First-principles data

1. HoCr2O5 [P21/c]: r2SCAN+U (remark: 4f levels left out) calculated Eg 0.79 eV
2. K2ReCl2F4 [P21/m]: r²SCAN calculated Eg 2.32 eV
3. ZnTi2Te4 [Cm]: r²SCAN calculated Eg 0.00 eV
4. KTeF5 [Pbcm]: HSE06 calculated Eg 6.88 eV
5. Ag3Al7O12 [P-31m]: r²SCAN calculated Eg 2.58 eV
6. MgSiO3 [P63/mmc]: HSE06 calculated Eg 4.94 eV [lab value: MgSiO3 (enstatite, Pbca): band gap = 8.8 eV (300 K, normal-incidence specular reflectance)]
7. ramsdellite TiO2: DD-r2SCANH calculated Eg 4.50 eV [lab value: TiO2 (phase not stated): band gap = 3.0 eV (bulk)]
8. BaSO4 [P42/mcm]: HSE06 calculated Eg 6.14 eV
9. YThAu2InSn [P-4m2]: HSE06 calculated Eg 0.33 eV
10. Cs6Li4MgAs28 [Fd-3m]: HSE06 calculated Eg 1.60 eV
11. Pd3Sc2S6 [I-43m]: r2SCAN+rVV10 calculated Eg 1.65 eV
12. Na8CdIn6TiS16 [P2/m], start: r²SCAN: GW (G0W0 from r2SCAN) calculated Eg 1.88 eV
13. ScMo2N3 [P3m1]: r²SCAN calculated Eg 0.36 eV
14. Cu2CoSe3 [Cc]: HSE06+D3 calculated Eg 0.00 eV
15. LiLa3HfTiO9 [Pc]: HSE06 calculated Eg 5.11 eV
16. CuAu3Te4 [P-43m]: r2SCAN+rVV10 calculated Eg 0.00 eV
17. Mg3VN2Se2 [Pc]: r2SCAN+rVV10 calculated Eg 0.22 eV
18. manganochromite (MnCr2O4): HSE06 calculated Eg 3.82 eV [lab value: band gap = 2.5 eV (single crystal, 10 K, optical conductivity onset from reflectivity)]
19. Ac4Ni4Hf3Sn4F8 [P-3m1]: HSE06 calculated Eg 0.00 eV
20. MgThN2 [P3m1]: HSE06 calculated Eg 3.30 eV
21. BaIn2ZrSe6 [C2/m]: r²SCAN calculated Eg 0.63 eV
22. Cu2ZnSiSeS3 [Cm]: HSE06 calculated Eg 2.28 eV
23. MoSeF7 [P21/c]: r2SCAN+U+rVV10 calculated Eg 0.00 eV
24. ZnGa2S4 [I-42d]: HSE06 calculated Eg 2.90 eV
25. Nb6Mn6BeSi3BP [P3]: r²SCAN calculated Eg 0.00 eV
26. LiBa4GaSb4 [I222]: HSE06 with spin-orbit coupling calculated Eg 0.66 eV
27. MoTe [R-3]: r2SCAN+rVV10 calculated Eg 0.00 eV
28. LaVF7 [P21/c]: r2SCAN+U+rVV10 calculated Eg 1.43 eV
29. CaMnBeP2 [P21/m]: HSE06 calculated Eg 1.14 eV
30. MgS2O6F2 [P-3]: HSE06 calculated Eg 8.36 eV
31. Cu3As2 [R32]: r2SCAN+rVV10 calculated Eg 0.00 eV
32. Ba3CaGeN4 [P-1]: r²SCAN calculated Eg 0.85 eV